Computed values

PBEsol gives rhombohedral CdGeN2 (R-3m) a harmonic mean of the directional hole effective masses of 0.587 m0, a Hill shear modulus of 82.65 GPa, a Young's modulus E in the Hill approximation of 216.4 GPa, an elastic tensor component C11 of 354.0 GPa and an elastic tensor component C12 of 119.2 GPa.
PBEsol gives TiSi2C3 (I-4m2) a harmonic mean of the directional hole effective masses of 0.708 m0.
PBE predicts that tetragonal ordered In0.5Al0.5P (P-4m2) (+2.4% (100) biaxial strain) has a harmonic mean of the directional hole effective masses of 0.244 m0.
PBE+D2 predicts that cubic BAs (F-43m) (-1.2% biaxial strain in the (111) plane) has a harmonic mean of the directional hole effective masses of 0.235 m0, an energy relative to the unstrained structure of 4.622 meV per atom and an average in-plane stress (tensile positive) of -4.541 GPa.
r2SCAN predicts that trigonal YAlN2 (P3m1) (+3% (0001) biaxial strain) (remark: doubtful) has a harmonic mean of the directional hole effective masses of 1.876 m0.
PBE gives rock-salt SrS (uniaxially strained by +0.5% along [001]) a harmonic mean of the directional hole effective masses of 0.523 m0, an energy relative to the unstrained structure of 0.233 meV per atom and a stress along the uniaxial loading direction (positive for tension) of 0.518 GPa.
rSCAN predicts that antifluorite Rb2S (remark: doubtful) has a harmonic mean of the directional hole effective masses of 2.807 m0.
r2SCAN gives beta-cristobalite SiO2 (I-42d) (at 2 gigapascals) (remark: doubtful) a harmonic mean of the directional hole effective masses of 5.582 m0.
LAK predicts that tetragonal ordered Ge0.5Si0.5O2 (I-4) (remark: doubtful) has a harmonic mean of the directional hole effective masses of 4.893 m0.
PBE gives tetragonal Mg2ZnO3 (I4/mmm) (+1.5% (001) biaxial strain) a harmonic mean of the directional hole effective masses of 0.872 m0.
PBEsol gives rhombohedral ordered AlP0.5As0.5 (R3m) a harmonic mean of the directional hole effective masses of 0.283 m0, a Hill shear modulus of 42.48 GPa, a Young's modulus E in the Hill approximation of 108.1 GPa, an elastic tensor component C11 of 144.2 GPa and an elastic tensor component C12 of 51.20 GPa.
LDA predicts that wurtzite AlN (P63mc) ((0001)-plane biaxial strain: +2%, cell clamped out of plane) has a harmonic mean of the directional hole effective masses of 0.658 m0, an energy relative to the unstrained structure of 13.02 meV per atom and an average in-plane stress (tensile positive) of 9.917 GPa.
PBE+SOC gives zinc-blende CdTe (+0.5% (001) biaxial strain) a harmonic mean of the directional hole effective masses of 0.099 m0. As measured, unstrained CdTe (zincblende, F-43m) has a hole mass of 0.66 m_e.
PBEsol gives rutile GeO2 (at 12 gigapascals) a harmonic mean of the directional hole effective masses of 1.208 m0, a Hill shear modulus of 134.8 GPa, a Young's modulus E in the Hill approximation of 350.4 GPa, an elastic tensor component C11 of 347.1 GPa and an elastic tensor component C12 of 264.0 GPa. Measurements on GeO2 (P42/mnm) at ambient pressure find a C11 of 337.2 GPa (single crystal, ultrasonics) and a C12 of 188.2 GPa (single crystal, ultrasonics). Measurements on GeO2 (rutile, P42/mnm) at ambient pressure find a shear modulus of 150.9 GPa (293 K, Hill average of single-crystal elastic constants, ultrasonic pulse). Measurements on GeO2 (tetragonal, P42/mnm) at ambient pressure find a Young's modulus of 378 GPa.
PBE+D3(BJ) predicts that rock-salt CaS (+2.4% uniaxial deformation along [001], cell otherwise fixed) has a harmonic mean of the directional hole effective masses of 0.497 m0, an energy relative to the unstrained structure of 5.226 meV per atom and a stress along the uniaxial loading direction (positive for tension) of 2.972 GPa.
PBEsol predicts that 3C-SiC (F-43m) (uniaxially strained by +2% along [110]) has a harmonic mean of the directional hole effective masses of 0.489 m0, an energy relative to the unstrained structure of 5.315 meV per atom and a stress along the uniaxial loading direction (positive for tension) of 8.619 GPa. Experimentally, unstrained SiC (3C, F-43m) has a hole mass of 0.45 m_e.
WC gives trigonal CaMg2Sb2 (P-3m1) ((0001)-plane biaxial strain: -1.5%, cell clamped out of plane) a harmonic mean of the directional hole effective masses of 0.221 m0.
PBE predicts that cubic K3AgCl4 (Pm-3m) (remark: doubtful) has a harmonic mean of the directional hole effective masses of 1.068 m0.
PBE+D3(BJ) predicts that trigonal SrGaSiH (P3m1) (+1% (0001) biaxial strain) (remark: doubtful: the gap is so narrow that the bands may be inverted) has a harmonic mean of the directional hole effective masses of 0.535 m0.
PBEsol gives tetragonal AgPN2 (I-42d) a harmonic mean of the directional hole effective masses of 1.302 m0, a Hill shear modulus of 83.26 GPa, a Young's modulus E in the Hill approximation of 219.3 GPa, an elastic tensor component C11 of 299.4 GPa and an elastic tensor component C12 of 130.7 GPa.
GLLB-SC gives rhombohedral Li8SnO6 (R-3) (remark: doubtful) a harmonic mean of the directional hole effective masses of 2.315 m0.
PBE gives AlB3N4 (P-43m) a harmonic mean of the directional hole effective masses of 0.653 m0.
PBE gives trigonal CaCd2As2 (P-3m1) (using the CaZn2As2 cell parameters) a harmonic mean of the directional hole effective masses of 0.130 m0.
r2SCAN gives ZB InP (at 6 gigapascals) a harmonic mean of the directional hole effective masses of 0.196 m0. Experimentally, InP (sphalerite, F-43m) at ambient pressure has a hole mass of 0.4 m_e.